First-principles data

crystal; symmetry; method; volume [Å³/atom]; experiment
Cs3LiCd2F9 (cesium lithium cadmium fluoride); P-3m1, #164; r2SCAN; 16.8; -
WRb2ClF6; P1, #1; r2SCAN+U; 22.2; -
PbCs2PoSe; P21/m, #11; r2SCAN+rVV10; 49.2; -
Zr2CoH5 (zirconium cobalt hydride); P4/ncc, #130; r2SCAN; 8.4; volume 8.40 Å³/atom (diffraction)
Ac3Re2O10 (actinium rhenium oxide); C2/m, #12; r2SCAN; 14.2; -
K2Ag2Te3 (potassium silver telluride); Cmcm, #63; r2SCAN+rVV10; 30.8; -
TiVNi intermetallic; P4/nmm, #129; r2SCAN; 13.4; -
FeRh3Ga2 intermetallic; P-3m1, #164; r2SCAN; 13.4; -
C28H24N4O14S6; P-1; r2SCAN+rVV10; 10.3; -
Y3In3UTe8 (yttrium indium uranium telluride); R-3m, #166; r2SCAN+rVV10; 35.0; -
La2AlSi; Pmc21; r2SCAN; 27.8; -
AlRu2O6; P321; r2SCAN; 9.8; -
RhCuAgZn intermetallic; F-43m, #216; r2SCAN; 13.8; -
LiTlZnSe2; C2/m; r2SCAN; 24.1; -
CoPt2; Cmcm; r2SCAN; 14.2; -
Sr2Ag5Zn12 intermetallic; R-3m, #166; r2SCAN; 17.7; -
Mn4SnS8 (manganese tin sulfide); R-3m, #166; r2SCAN; 20.6; -
MnRh4Ga3 intermetallic; Pmmm, #47; r2SCAN; 13.6; -
Sr2Rh6As5 (strontium rhodium arsenide); I4/mmm, #139; r2SCAN; 18.9; -
Rh2ZrGa intermetallic; I4/mmm, #139; r2SCAN; 15.5; -
Ba2Cu3AlGe4 (barium copper aluminum germanide); P-4m2, #115; r2SCAN; 20.4; -
ThAu2P2; P-3m1; r2SCAN; 20.8; -
WMnRu2 intermetallic; Fm-3m, #225; r2SCAN; 14.3; -
SrAcAlS4; P21/m; r2SCAN+rVV10; 25.1; -
RbLiTlCl3; P21/m; r2SCAN+rVV10; 31.1; -
NaTlCdF6; P42nm; r2SCAN; 15.2; -
C13H11Cl3O2S4Zn; P-1; r2SCAN+rVV10; 13.2; -
YSc2Zn2; Cmcm; r2SCAN; 21.4; -
CsPb2InBr8 (cesium lead indium bromide); P-1, #2; r2SCAN+rVV10; 34.5; -
K5CuTeS2; P4/mmm; r2SCAN+rVV10; 39.9; -
Li2FeAlO4 (lithium iron aluminum oxide); Pc, #7; r2SCAN+U; 10.6; -
CaAg10Ga2 intermetallic; Fmmm, #69; r2SCAN; 18.4; -